1. Ta$_3$ZnSi$_5$ [C2]: LDA calculated band gap 0.00 eV
2. Na$_3$BiO$_4$ [P2/c]: HSE06 calculated band gap 2.62 eV; vs measured: band gap = 2.61 eV (monoclinic, powder)
3. Sr3Ca2As3 [P63/mcm]: HSE06 calculated band gap 0.00 eV
4. CsAgPt3Se4 [P6/mmm]: G0W0 with spin-orbit coupling calculated band gap 1.33 eV
5. HfTa$_2$Ge [P4$_2$/n]: r2SCAN+rVV10 calculated band gap 0.00 eV
6. Si5Se [Cmcm]: HSE06 calculated band gap 0.60 eV
7. BiScSnO$_6$ [P4$_2$nm]: an optimally tuned hybrid with spin-orbit coupling calculated band gap 2.84 eV
8. Sr$_9$In$_2$As$_6$Te$_3$ [Pmmn]: HSE06 calculated band gap 0.98 eV